Simulation summary

compound & space group & system & method & remark & result & expt. \\
\hline
half-Heusler LiAlSi & - & ε$_{biax}$ = +1% in the (110) plane & PBEsol & - & density 1.961 g/cm³; mean distance to the nearest neighbour 2.566 Å; shortest distance from Li to its first shell of neighbours 2.569 Å; longest distance from Li to its first shell of neighbours 2.579 Å; strain normal to the (110) plane -0.414 % & - \\
GeSiC$_{2}$ & No. 115 & - & PBEsol & - & shear modulus (Hill average) 167.4 GPa; Young's modulus (Hill average) 394.4 GPa; elastic constant C11 461.4 GPa; elastic constant C12 26.90 GPa; elastic constant C13 127.6 GPa & - \\
LuZnSn & F-43m & on the lattice of LuAuSn & PET-OMAD-S (machine-learned potential) & without LO-TO splitting & top optical phonon 158 cm-1 & - \\
4H-silver & - & - & PET-OMat-S (machine-learned potential) & - & bulk modulus 88 GPa & Ag (Fm-3m): bulk modulus = 100 GPa (approximate value) \\
cubic zinc sulfide & - & - & PW91 & - & calculated band gap 1.97 eV & band gap = 3.6 eV (sphalerite, at Γ) \\
ScAu$_{2}$Al & No. 225 & - & PET-OMAD-S (machine-learned potential) & - & shear modulus (Hill average) 25.82 GPa; Young's modulus (Hill average) 72.22 GPa; elastic constant C11 139.9 GPa; elastic constant C12 107.7 GPa; elastic constant C44 35.44 GPa; Poisson's ratio (Hill average) 0.398 & - \\
B11 TiCu & - & ε$_{biax}$ = +2% in the (001) plane & PBE & - & density of states within about 0.2 eV of the Fermi level 0.622 states/eV per atom; mean Fermi velocity 3.637 10⁵ m/s; energy relative to the unstrained cell 4.607 meV/atom; mean in-plane stress, positive in tension 3.283 GPa & - \\
B2 RuGa & No. 221 & - & PET-MAD-S 1.6 (machine-learned potential) & - & volume 13.5 Å³/atom & volume = 13.64 Å³/atom (diffraction) \\
RbO3Br & R3m & - & PBEsol & - & bulk modulus 20 GPa & - \\
CaZn$_{2}$P$_{2}$ & No. 164 & uniaxially strained by -2% along [0001] & RPBE+D3 & - & mean electron mass 0.33 m_e & - \\
rocksalt calcium telluride & No. 225 & 0.5 GPa & GW (G0W0@PBE) & - & calculated band gap 2.70 eV & CaTe (Fm-3m) at ambient pressure: optical gap = 4.1 eV \\
AlBNAs & No. 160 & - & PET-OMAD-S+D3(BJ) (machine-learned potential) & - & lowest optical phonon at the zone centre (negative if imaginary) 149.9 cm⁻¹ & - \\